Computed values

Ag2Rh2Ca3SrN2 [Fmmm] / DFT-HSE06 / Θ_D (elastic): 330.5 K
Ag7Ni [C2/m] / EAM (force field) / K_0: 109 GPa
MgPbS2 [Pmmn], constrained to the BaMgS2 lattice / DFT (LDA) / theoretical bandgap energy: 1.33 eV
AgPt [Pm-3m] / DFT-HSE06 / theoretical bandgap energy: 0.00 eV
PtTiSe4 [P2/m], constrained to the TiPtS4 lattice / r2SCAN+D3(BJ) / mean NN distance: 2.497 angstrom / average Se-site bond length (3 nearest neighbors): 2.503 angstrom
Zn4AuPt3 [P4/mmm] / PET-OMAD-S (machine-learned potential) / heat of formation: -0.49 eV atom⁻¹
AgErTe2 [P-421m] / N12-SX / magnetic moment: 0.75 μB per atom
Ta4Zr2TiHfGe4 [P4mm], uniaxial strain ε = +1% along [100] / PET-MAD-S 1.6 (machine-learned potential) / E_strained − E_unstrained: -0.194 meV/atom / tension-positive uniaxial stress: -0.274 GPa
Hf2ZrNbS8 [P3m1], at 8 GPa / r2SCAN+D3(BJ) / unit-cell edge length a: 3.473 angstrom / cell length c: 21.64 angstrom / D_calc: 5.861 g/cm³ / mean NN distance: 2.488 angstrom
GeO2 [I4/m] / HSE06+BSE / binding energy of the first direct exciton: 0.528 eV / n(589 nm) with excitonic effects: 1.843 [measured: GeO2 (amorphous): refractive index 1.6]
BiHg4Ca2Ba2Sb3 [Cm] / PET-MAD-S 1.6 (machine-learned potential) (remark: without LO-TO splitting) / highest optical phonon frequency at Γ: 160 1/cm
PbO2 [Fm-3m] / DFT-HSE06 (remark: doubtful: it includes the strain energy of another functional's geometry) / heat of formation: -0.63 eV atom⁻¹ [measured: PbO2 (P42/mnm): formation enthalpy -274 kJ/mol (298 K)]
GaSb [Pa-3], -1.6% equibiaxial strain in (111) / MS1 / theoretical bandgap energy: 0.00 eV [measured: unstrained GaSb (zinc blende, F-43m): band gap 0.81 eV (0 K, temperature-dependent photoluminescence)]
V2Co2O7 [C2/c] / DFT-r2SCAN / heat of formation: -2.08 eV atom⁻¹
ScLaCd6 [P4/mmm], +0.8% equibiaxial strain in (001) / DFT-r2SCAN / unit-cell edge length a: 5.064 angstrom / cell length c: 7.199 angstrom / D_calc: 7.721 g/cm³ / mean NN distance: 3.063 angstrom / shortest La nearest-neighbour distance: 3.201 angstrom / distance from La to its farthest first-shell neighbor: 3.600 angstrom
AlGa2PS3 [Cm] / DFT-PBEsol / theoretical smallest direct gap: 1.154 eV
AlCu5Ni6 [Immm], uniaxial strain ε = +1% along [010] / DFT-PBEsol / volume per atom: 10.9 Å³ per atom
AuCuIn2Se2Te2 [C2] / DFT-HSE06 / theoretical bandgap energy: 0.29 eV
Ba2Mg4GaSn3 [P-4m2], +1.5% uniaxial strain along [001] / DFT-r2SCAN / volume per atom: 28.6 Å³ per atom
Cd2Pb4O4BrCl3 [P1], -0.75% equibiaxial strain in (010) / r2SCAN+rVV10+SOC / m_h* (harmonic average over directions): 1.176 mₑ
NiAs-type ZrTe / DFT (LDA) / heat of formation: -0.99 eV atom⁻¹
GaNaCl3Br [P1] / DFT-PBEsol (remark: doubtful) / mean NN distance: 2.314 angstrom
GeCl3 [R-3] / mTASK (remark: doubtful) / m_h* (harmonic average over directions): 2.738 mₑ
Mg2CdSnSe4 [C2] / SevenNet-l3i5 (machine-learned potential) / transverse sound velocity v_t of the polycrystalline aggregate: 2.235 km s⁻¹ / Θ_D (elastic): 259.6 K